Computed values

PBEsol run on Nb2NiBi (space group P21/m), +1% biaxial strain in the (010) plane finished: atomic volume = 18.0 Å³ per atom
OFR2 run on Mg4ZrTaFe2Rh8 (space group I4/mmm) (remark: doubtful: it includes the strain energy of another functional's geometry) finished: formation energy from the elements = -0.50 eV/atom
HSE06 run on Ag2HgSnS2Se2 (space group Amm2) finished: onset of the high-absorption region (α ≥ 10/μm) = 2.043 eV, reflectance at 589 nm = 26.54 %, n(589 nm) = 3.025, n(193 nm) = 2.239, extinction coefficient at 193 nm = 1.386
PBEsol run on NiPt4 (space group I4/mmm, no. 139) finished: atomic volume = 14.1 Å³ per atom
r2SCAN run on PdRuVSi3 (space group Pmm2, no. 25) finished: calculated density = 6.152 g/cc, mean distance to the closest neighbouring atom = 2.440 Å, lattice parameter a = 3.946 Å, b-axis lattice constant = 3.998 Å, c-axis length = 5.863 Å, ⟨dNN⟩ (Pd site, 8-fold coordination) = 2.494 Å
LDA run on stannite-type SnMnCu2S4, ε_[001] = -1%, uniaxial finished: electronic DOS in a window of about ±0.2 eV centered on the Fermi energy = 0.182 states/eV per atom, spin polarization ratio near the Fermi energy = 28.07 %, maximum site-projected spin moment = 4.158 μB [experiment: unstrained SnMnCu2S4 (I-42m): ordered moment = 4.28 μB (single crystal, for Mn, 2 K, single-crystal neutron diffraction)]
LAK run on FeSc2C2 (space group C2/m, no. 12) (remark: doubtful: it includes the strain energy of another functional's geometry) finished: formation energy from the elements = -0.31 eV/atom
HSE06 run on Ag2Hg5V (space group I4/mmm, no. 139) finished: magnetic moment = 0.43 μB/atom